Computed values

Compound & Space group & Case & Theory & Remark & Result & lab value \\
\hline
Ti2Y2O3S3 & P-4m2, No. 115 & - & DFT-PBEsol & doubtful & magnetic moment per atom 0.08 μB/atom & - \\
TlPbCl2Br & Pmma & at 1.5 GPa & DFT-PBEsol & - & cell parameter a 14.37 Å; lattice parameter b 3.955 Å; c 5.765 Å; volumetric mass density 5.701 g/cc; average nearest-neighbor distance 2.904 Å; minimum first-shell coordination distance d_min of Cl 2.838 Å & - \\
Co6TiCdC2 & P4/mmm, No. 123 & - & DFT-PBEsol & - & Hill shear modulus 110.5 GPa; polycrystalline Young's modulus (Hill) 289.0 GPa; elastic tensor component C11 453.5 GPa; elastic tensor component C12 150.1 GPa; elastic tensor component C13 156.9 GPa; elastic tensor component C33 426.4 GPa & - \\
CaAg2H2Cl2 & P4/mmm, No. 123 & - & PET-MAD-S 1.6+D3(BJ) (machine-learned potential) & - & lowest zone-center optical phonon frequency (negative if imaginary) -676.3 cm⁻¹ & - \\
CoAl3 & Pm-3m & - & CHGNet 0.3.0 (machine-learned potential) & - & lowest zone-center optical phonon frequency (negative if imaginary) -75.16 cm⁻¹ & - \\
InZn2Zr & P4/mmm, No. 123 & - & DFT-PBE & - & ΘD (elastic) 340.8 K & - \\
Zr2NbO6 & I4/mmm, No. 139 & - & DFT-PBE & - & DOS within ~0.2 eV of EF 0.518 states/eV per atom & - \\
Ga2AlP3 & P3m1 & +1.2% biaxial strain in the (0001) plane & DFT-PBEsol & without LO-TO splitting & highest phonon wavenumber at q = 0 (without LO–TO splitting) 457 cm⁻¹ & - \\
ordered W0.5Mo0.5S2 & - & 2D slab, in-plane εxx = εyy = +1.5% & DFT-r2SCAN & - & calculated energy gap 1.45 eV & - \\
ZnLi2O2 & P2_1/c, No. 14 & - & DFT-HSE06 & - & calculated minimum direct band gap 3.888 eV & - \\
K5CuSb2 & R-3m & +2.4% biaxial strain in the (0001) plane, other dimensions held & DFT-PBEsol & doubtful & directional harmonic mean hole mass ⟨1/mh*⟩⁻¹ 1.006 m₀ & - \\
β-Si3N4 & - & under biaxial strain of +0.8% in the (11-20) plane & PET-OMAD-S (machine-learned potential) & - & average volume per atom 10.6 Å3/atom & unstrained Si3N4 (P63/m): volume = 10.40 Å³/atom (295 K, diffraction) \\